Calculated properties

* Ta2MoRu3Si3 (Amm2): PET-OMAD-S (machine-learned potential) lowest q = 0 optical phonon frequency ν_opt (minus sign if imaginary) 92.73 cm-1
* alpha-SnO (P4/nmm), +3.6% biaxial strain in the (001) plane: PBE+D3(BJ) lowest q = 0 optical phonon frequency ν_opt (minus sign if imaginary) 102.5 cm-1
* Sr2RuNbO6 (P4/mmm): MACE-MPA-0 (machine-learned potential) lowest q = 0 optical phonon frequency ν_opt (minus sign if imaginary) 60.61 cm-1
* Ca2TiSnO6 (P4/mmm): PBE lowest q = 0 optical phonon frequency ν_opt (minus sign if imaginary) -210.5 cm-1, mean clamped-ion dielectric constant 4.971, orientationally averaged refractive index in the long-wavelength limit 2.229, ne − no 0.045
* MgCdS2 (P3m1), on the lattice of MgCdSe2: PBE lowest q = 0 optical phonon frequency ν_opt (minus sign if imaginary) 71.41 cm-1, mean clamped-ion dielectric constant 5.055
* γ-CuBr (F-43m), -0.8% uniaxial strain along [110]: BLYP lowest q = 0 optical phonon frequency ν_opt (minus sign if imaginary) 105.7 cm-1
* B2 ScAl (Pm-3m), -1.2% biaxial strain in the (001) plane: PBE (remark: doubtful: differences from other cells or methods may come from unequal k-meshes, smearings or other settings) lowest q = 0 optical phonon frequency ν_opt (minus sign if imaginary) 279.4 cm-1
* CsCl-type RbCl, +3% biaxial strain in the (111) plane, other dimensions held: PBE lowest q = 0 optical phonon frequency ν_opt (minus sign if imaginary) 60.07 cm-1, mean clamped-ion dielectric constant 2.512, orientationally averaged refractive index in the long-wavelength limit 1.585, ne − no 0.003 [experimental value: unstrained RbCl (phase not stated): electronic permittivity = 2.2 (from n squared); unstrained RbCl (β, Fm-3m): refractive index = 1.493 (at 589 nm)]
* ZrPI, atomically thin sheet, +1% biaxial strain in its plane: PET-MAD-S 1.6 (machine-learned potential) lowest q = 0 optical phonon frequency ν_opt (minus sign if imaginary) 81.46 cm-1
* Sr2HfZrO6 (Amm2): MACE-MPA-0 (machine-learned potential) lowest q = 0 optical phonon frequency ν_opt (minus sign if imaginary) 18.83 cm-1
* TiAl (P-6m2), -0.8% biaxial strain in the (11-20) plane: PBE lowest q = 0 optical phonon frequency ν_opt (minus sign if imaginary) 174.9 cm-1
* WZrSi2O8 (Pm): CHGNet 0.3.0 (machine-learned potential) lowest q = 0 optical phonon frequency ν_opt (minus sign if imaginary) 88.71 cm-1
* NbW3 (Fm-3m): SevenNet-l3i5 (machine-learned potential) lowest q = 0 optical phonon frequency ν_opt (minus sign if imaginary) 138.1 cm-1
* YF3 (Pm-3m): PBE lowest q = 0 optical phonon frequency ν_opt (minus sign if imaginary) 96.47 cm-1, mean clamped-ion dielectric constant 1.958, orientationally averaged refractive index in the long-wavelength limit 1.399, ne − no 0.000 [experimental value: YF3 (Pnma): electronic permittivity = 2.453 (along c, 295 K, polarized infrared reflectance), refractive index = 1.46 (at 2500 nm)]
* MgSnTe2 (P4/mmm): PBEsol lowest q = 0 optical phonon frequency ν_opt (minus sign if imaginary) 44.11 cm-1
* Cu2In2S3Se (C2): PBEsol lowest q = 0 optical phonon frequency ν_opt (minus sign if imaginary) 65.43 cm-1
* AlRhCo2 (R-3m): MACE-MPA-0 (machine-learned potential) lowest q = 0 optical phonon frequency ν_opt (minus sign if imaginary) 93.63 cm-1
* Cd2CuO2Cl2 (I4/mmm): LDA lowest q = 0 optical phonon frequency ν_opt (minus sign if imaginary) -129.5 cm-1
* Cr3NiBi4 (P-3m1): SevenNet-l3i5 (machine-learned potential) lowest q = 0 optical phonon frequency ν_opt (minus sign if imaginary) 46.19 cm-1
* Ge5Si (Imm2), +0.75% biaxial strain in the (001) plane: Tersoff (force field) lowest q = 0 optical phonon frequency ν_opt (minus sign if imaginary) 132.9 cm-1
* ScInN2 (P4/mmm), +1% uniaxial strain along [001], other dimensions held: PET-MAD-S 1.6 (machine-learned potential) lowest q = 0 optical phonon frequency ν_opt (minus sign if imaginary) 167.8 cm-1
* zinc-blende InN, +3% biaxial strain in the (111) plane, other dimensions held: PBE lowest q = 0 optical phonon frequency ν_opt (minus sign if imaginary) 390.1 cm-1
* TiAlO3 (R32): SevenNet-0 (machine-learned potential) lowest q = 0 optical phonon frequency ν_opt (minus sign if imaginary) 160.2 cm-1
* CrMoN2 (P-3m1): PBE (remark: doubtful) lowest q = 0 optical phonon frequency ν_opt (minus sign if imaginary) 171.8 cm-1